DFT results

Within r2SCAN+rVV10, ScAg3Sb2 in P4mm is found to have a volume per atom of 21.2 Å³/atom.
CaZnHf2N4 in No. 156 was studied in r2SCAN, where its volume per atom equals 12.5 Å³/atom.
Co2Sb2Se5 in P21/m was studied in r2SCAN+rVV10, where its volume per atom equals 20.9 Å³/atom.
Within r2SCAN, Pt3Si in I4/mcm is found to have a volume per atom of 14.7 Å³/atom.
GaNbO2F4 in No. 7 (without spin polarization) was studied in r2SCAN+U+rVV10, where its volume per atom equals 12.7 Å³/atom.
RbKMnV2O7 in No. 136 was studied in r2SCAN+U, where its volume per atom equals 17.6 Å³/atom.
Sr3Al5P in No. 59 was studied in r2SCAN, where its volume per atom equals 25.8 Å³/atom.
Within r2SCAN+rVV10, Ca2Bi2(PO4)3Cl in No. 1 is found to have a volume per atom of 14.2 Å³/atom.
Within r2SCAN, titanium dioxide(B) in No. 12 (without spin polarization) is found to have a volume per atom of 11.9 Å³/atom. Experiment gives TiO2 (P42/mnm) a volume of 10.41 Å³/atom (diffraction).
Mo3GaC2 in No. 194 was studied in r2SCAN, where its volume per atom equals 12.1 Å³/atom.
Within r2SCAN, Rb3K11(Se3)(PO4)4 in No. 1 is found to have a volume per atom of 18.9 Å³/atom.
WNiRu in No. 38 was studied in r2SCAN, where its volume per atom equals 13.2 Å³/atom.
Within r2SCAN+U+rVV10, Fe7Sb10O18Br8 in No. 2 is found to have a volume per atom of 18.8 Å³/atom. As measured, Fe7Sb10O18Br8 (P-1) has a volume of 18.91 Å³/atom (293 K, diffraction).
TiTa7Fe4Ir6Sn8 in No. 113 was studied in r2SCAN, where its volume per atom equals 18.3 Å³/atom.
VPd5Te in No. 123 was studied in r2SCAN, where its volume per atom equals 16.9 Å³/atom.
NaSiB3 in No. 166 was studied in r2SCAN, where its volume per atom equals 11.8 Å³/atom.